r2SCAN gives the Sc-Ni-Be compound ScNi₂Be₃ (space group P6/mmm, No. 191) a maximum local moment m_max of 0.08 μ_B, a magnetisation μ0M of 0.06 T, an abs(P(EF)) of 18 % and an E(lowest non-FM order) − E(FM) of 1 meV per magnetic atom.
HSE06 predicts that the thallium barium oxide Tl₄Ba₃O₅ (space group R3m, No. 160) has a calculated VBM–CBM gap of 1.83 eV.
r²SCAN+rVV10 gives the lithium cobalt chloride LiCoCl₂ (space group R3̄m, No. 166) a magnetization M of 0.00 μB/atom.
the RPA on formation and cohesion (on PBEsol's orbitals) predicts that Mg2Ru5Sn2Sb (space group C2/m) (remark: from white Sn) has an energy of formation from the elements within the RPA of -0.21 eV per atom.
r2SCAN predicts that GdAl2C (space group R-3m) has a ΔEf of 0.08 eV per atom.
r²SCANh gives Li2GeTeO6 (space group R3) a mean atomic volume of 10.3 Å^3/atom.
PBE gives the zirconium nickel phosphide ZrNi₄P₂ (space group P4₂/mnm, No. 136) a ΔEf of -0.82 eV per atom.
r2SCAN gives the strontium aluminum tin hydride SrAlSnH (space group P6₃mc, No. 186) a density ρ of 4.22 g/cm^3, a ΔE vs. competing phases of 90 meV per atom and a cohesive energy (E_coh) of 3.20 eV per atom.
r2SCAN predicts that the molybdenum manganese phosphide MoMnP (space group Pnma, No. 62) has a mean atomic volume of 12.7 Å^3/atom.
r²SCAN+U gives the cobalt manganese oxide Co₃Mn₇O₁₆ (space group Pm, No. 6) a mean atomic volume of 10.3 Å^3/atom.
r2SCAN predicts that the titanium vanadium iron antimonide TiVFeSb (space group F4̄3m, No. 216) has a ΔEf of -0.08 eV per atom.
PBE gives the vanadium cobalt boride V₂CoB₆ (space group R3̄m, No. 166) (spin-restricted) a ΔEf of -0.45 eV per atom.
r²SCAN+rVV10 predicts that the cesium potassium vanadium chloride CsKV₂Cl₆ (space group P6₃/mmc, No. 194) has a calculated VBM–CBM gap of 2.37 eV.
r2SCAN predicts that Ca2MnRuO6 (space group P21/c) has a mean atomic volume of 10.9 Å^3/atom.
r2SCAN gives the tantalum nickel phosphide Ta₄NiP (space group P4/mcc, No. 124) a density ρ of 14.61 g/cm^3, a ΔE vs. competing phases of 46 meV per atom, a cohesive energy (E_coh) of 7.15 eV per atom and a density of states at the Fermi level of 0.65 per eV per atom.
r2SCAN predicts that PrMn2Sb3O12 (space group P2) (remark: 4f moments left out) has a maximum local moment m_max of 4.31 μ_B, a magnetisation μ0M of 0.00 T and an E(lowest non-FM order) − E(FM) of -4 meV per magnetic atom.
HSEsol gives CsTlCl3 (space group Fm-3m) a ΔEf of -1.43 eV per atom.
r2SCAN predicts that RaPb4WO8 (space group P2/c) has a magnetization M of 0.00 μB/atom.
r²SCAN+rVV10 gives the rubidium yttrium telluride RbYTe₂ (space group P6₃/mmc, No. 194) a mean atomic volume of 36.8 Å^3/atom.
HSE06 gives lithium aluminium oxide (space group I4̄2d, No. 122) a mean atomic volume of 10.1 Å^3/atom. When LiAlO2 (P41212) is measured, the volume is 10.52 Å³/atom (diffraction).
PBEsol+DMFT at 600 K with a fixed double counting, paramagnetic predicts that the rhenium manganese silicide ReMnSi (space group Pnma, No. 62) (double counting: fixed, kelvin: 600) has a DMFT bandgap Eg in the PM phase of 0.0 eV, a largest persistent on-site moment along one axis in the paramagnetic DMFT solution of 3.0 μ_B and a maximum root-mean-square z component of the instantaneous local moment in DMFT of 3.32 μ_B.
r2SCAN gives perovskite TlCrO₃ a maximum local moment m_max of 2.37 μ_B, a magnetisation μ0M of 0.00 T and an E(lowest non-FM order) − E(FM) of -30 meV per magnetic atom. In the lab, it shows an ordered moment of 2.46 μB (for Cr, 1.5 K, neutron powder diffraction).
r²SCANh predicts that the scandium tungsten oxide ScWO₄ (space group P1̄, No. 2) has a magnetization M of 0.00 μB/atom.
r2SCAN gives the nickel technetium fluoride NiTcF₆ (space group P4₂nm, No. 102) a density ρ of 4.45 g/cm^3 and a cohesive energy (E_coh) of 4.38 eV per atom.